DFT results

Calculations on a neutral Ge-site vacancy (site 3 of 3) in La2Pt3InGe4 (P-4m2, No. 115) (30-atom cell) with r²SCAN yield a mean radial displacement of the defect's first coordination shell (positive outward) of -0.159 Å and a maximum atomic displacement in the host lattice of 0.669 Å. Calculations on In-site Ru in AuIn2 (Fm-3m, No. 225) (6.25% Ru) with optB88-vdW yield an electronic density of states near the Fermi level (within about 0.4 eV) of 0.460 states/eV per atom. Calculations on a (100)-oriented Ti2Ta5 surface (I4/mmm, No. 139) (4.9 Å film) with HSE06 (remark: doubtful: it includes the strain energy of another functional's geometry) yield a surface energy per unit area of 2.3 J/m2. Calculations on Zr-site Hf in a sheet of ZrSnSe4 (1 in 4) with GGA-PBEsol yield a theoretical largest Eg near the Fermi energy of 0.467 eV and a theoretical gap between the highest occupied and lowest unoccupied levels of 0.467 eV. Calculations on a (001)-oriented Pd5Al2 surface (C2/c, No. 15) (3.6 Å film) with r²SCAN yield a workfunction of 4.4 eV. With OFR2, we obtain for Mg2NbPd3 (P4/mmm, No. 123) an electronic density of states near the Fermi level (within about 0.2 eV) of 0.409 states/eV per atom. With GGA-PBEsol, we obtain for neutral antisite Nb on the Rh sublattice in Nb6RhAu (Pm-3, No. 200) (32-atom cell) an electronic density of states near the Fermi level (within about 0.4 eV) of 0.948 states/eV per atom. Calculations on the neutral H interstitial in HfNi6Si4 (P-6m2, No. 187) (33-atom cell) with r2SCAN+rVV10 yield an electronic density of states near the Fermi level (within about 0.4 eV) of 0.427 states/eV per atom. With rVV10, we obtain for a 2D sheet of ordered InGaSe2.5Te0.5 (Cm, No. 8) (1 layer) a cleaving energy of 0.4 J/m2. With r2SCAN+rVV10, we obtain for KTaO3 (C2/c, No. 15) a theoretical largest Eg near the Fermi energy of 3.877 eV and a theoretical gap between the highest occupied and lowest unoccupied levels of 3.877 eV. As measured, KTaO3 (perovskite) has a band gap of 3.5 eV (indirect). With r²SCAN, we obtain for FeSi2 (P4_2/mnm, No. 136) a K0 of 148 GPa. Measurements on FeSi2 (Cmce) find a bulk modulus of 243.5 GPa. With SOGGA, we obtain for a (010)-oriented Mn2Fe2Co surface (Fmmm, No. 69) (3.9 Å film) a magnetic moment per atom of 1.2 Bohr magnetons per atom. Calculations on ordered LaSe0.8S0.2 (I4/mmm, No. 139) with r²SCAN yield an atomic volume of 28 Å³/atom. Calculations on Ba2Zr6O13 (C2/m, No. 12) with HSE06 yield an electronic density of states near the Fermi level (within about 0.4 eV) of 0.072 states/eV per atom. Calculations on Se-site As (site 1 of 2) in a sheet of ZrSe2I2 (1 in 12) with r²SCAN yield an E_vac − E_VBM of 5.6 eV. With r2SCAN+D3(BJ)-ATM+SOC, we obtain for a neutral Sc-site vacancy (5-fold site) in Sc3Pd2 (R-3, No. 148) (30-atom cell, Sc-rich) (remark: doubtful: it includes the strain energy of another functional's geometry) a defect formation energy of 2.6 eV. Calculations on Cl substituting for B (site 1 of 5) in MgB7 (C2/m) (1 in 56) with GGA-PBEsol yield a theoretical largest Eg near the Fermi energy of 0.309 eV and a theoretical gap between the highest occupied and lowest unoccupied levels of 0.309 eV. In the lab, undoped MgB7 (Imma) shows a band gap of 1.9 eV (single crystal, UV-vis spectroscopy). Calculations on La-site Hf (site 1 of 2) in LaZnSn (P6_3/mmc, No. 194) (1 in 12) with rev-vdW-DF2 yield an electronic density of states near the Fermi level (within about 0.4 eV) of 0.347 states/eV per atom. With GGA-PBEsol, we obtain for Mo5B3 (Fmmm, No. 69) an electronic density of states near the Fermi level (within about 0.4 eV) of 0.514 states/eV per atom. Calculations on Ti5SeS3 (Cm, No. 8) with PET-OMAD-S (machine-learned potential) yield a K0 of 95 GPa. Calculations on a (001) slab of Cu2Al (about 11 Å thick, with Ag for the outermost Al) with LDA (VWN) yield a theoretical energy band gap of 0.0 eV. With mBEEF, we obtain for MgV2O6 (C2/m, No. 12) (remark: doubtful: this method may have relaxed the cell to another structure than the given one) an atomic volume of 13 Å³/atom. When it is measured, the volume is 11.28 Å³/atom (diffraction). With HSE06, we obtain for a (100)-oriented ordered Cd0.6Zn0.4S0.4Te0.6 surface (Imm2, No. 44) (6.4 Å film) a theoretical smallest valence-to-conduction band gap at the same k-point of 1.802 eV. Calculations on a (001)-oriented CrPd2Au6 surface (C2/m, No. 12) (6.1 Å film) with TM (remark: not the ground state; doubtful: it includes the strain energy of another functional's geometry) yield a surface energy per unit area of 1.6 J/m2.